A7 P (#166), -3% biaxial strain in the (0001) plane
functional: PBEsol+D3(BJ)
remark: doubtful: it relaxed to a cell whose proportions differ from the given one's by over 8%
atomic volume: 13.3 Å³/atom
measured: unstrained P (Cmce): volume 19.03 Å³/atom (293 K, diffraction)

rhombohedral Y2ScNi9 (#166), at 4.5 GPa
functional: MACE-MPA-0 (machine-learned potential)
atomic volume: 13.7 Å³/atom

monoclinic WGaP (#5), +4.5% biaxial strain in the (001) plane
functional: r²SCAN
atomic volume: 15.3 Å³/atom

monoclinic Sc4SSe5 (#12), +0.8% uniaxial strain along [100]
functional: GGA-PBEsol
atomic volume: 22.7 Å³/atom

orthorhombic Ta3Pt5 (#65)
functional: PET-OMat-S (machine-learned potential)
atomic volume: 16.2 Å³/atom

cubic NaLuRhSb (#215)
functional: r²SCAN
atomic volume: 20.7 Å³/atom

triclinic Ba3Sr2V5O14 (#1)
functional: PBE+U
atomic volume: 14.6 Å³/atom

cubic CsRbCu2H4 (#216)
functional: r²SCAN
atomic volume: 15.4 Å³/atom

orthorhombic Ta6NbWC4N4 (#42), +2% uniaxial strain along [010]
functional: r²SCAN
atomic volume: 11.1 Å³/atom

IrNi3Cu2 (P-3m1)
functional: PET-OMat-S (machine-learned potential)
atomic volume: 11.8 Å³/atom

trigonal Zr2Ni4GaSb (#164)
functional: HSE06
atomic volume: 15.0 Å³/atom

rhombohedral Mg3Cu2In2 (#166)
functional: BEEF-vdW
atomic volume: 20.1 Å³/atom

orthorhombic LaInHgS3 (#63), -0.5% uniaxial strain along [100]
functional: r²SCAN
atomic volume: 28.3 Å³/atom

tetragonal LaAg2Cd2 (#139)
functional: PET-MAD-S 1.6 (machine-learned potential)
atomic volume: 23.7 Å³/atom

monoclinic C2H8IN (#12), at 3 GPa
functional: r²SCAN+D3(BJ)
atomic volume: 9.4 Å³/atom

hexagonal LuCo3CuC (#191)
functional: MACE-MPA-0 (machine-learned potential)
atomic volume: 12.0 Å³/atom

triclinic Ca2CrP3 (#2), -3% biaxial strain in the (001) plane
functional: PET-OMAD-S (machine-learned potential)
atomic volume: 18.1 Å³/atom

tetragonal Sc3HfCd4 (#123)
functional: HSE03+SOC
atomic volume: 21.8 Å³/atom

rhombohedral KLi3S2 (#166)
functional: vdW-DF-C09
atomic volume: 18.5 Å³/atom

orthorhombic CsAuZnSe2 (#67)
functional: r²SCAN
atomic volume: 29.3 Å³/atom

tetragonal Ca2VO4 (#139)
functional: MACE-MPA-0 (machine-learned potential)
atomic volume: 12.4 Å³/atom

orthorhombic Ti2Sb2TeSe (#44), at 0.5 GPa
functional: r²SCAN
atomic volume: 22.2 Å³/atom

rhombohedral Pb5STe4 (#166), +1.5% biaxial strain in the (11-20) plane
functional: r²SCAN
atomic volume: 33.7 Å³/atom

Fe3Co (Immm), +1.5% biaxial strain in the (010) plane
functional: r²SCAN
atomic volume: 11.7 Å³/atom

orthorhombic CoPt2Cu3 (#47), +1.5% biaxial strain in the (001) plane
functional: GGA-PBEsol
atomic volume: 12.8 Å³/atom

monoclinic La8Sb3As2S3 (#12), -1% uniaxial strain along [001]
functional: HSE06
atomic volume: 29.9 Å³/atom

trigonal Mn2Co3Zn (#164)
functional: PET-OMat-S (machine-learned potential)
atomic volume: 11.3 Å³/atom

L10 CoPt (P4/mmm)
functional: EAM (force field)
atomic volume: 12.9 Å³/atom
measured: volume 13.34 Å³/atom (diffraction)

tetragonal Ag2AlGaSe4 (#82), +0.8% biaxial strain in the (001) plane
functional: GGA-PBEsol
atomic volume: 24.3 Å³/atom

rhombohedral CsCl3 (#166)
functional: PBEsol+D3(BJ)
atomic volume: 45.3 Å³/atom

orthorhombic HfZr2N (#36), -4.5% biaxial strain in the (010) plane
functional: r²SCAN
atomic volume: 16.9 Å³/atom

BaSrIrMg (R3m), -1.2% biaxial strain in the (0001) plane
functional: r²SCAN
atomic volume: 36.9 Å³/atom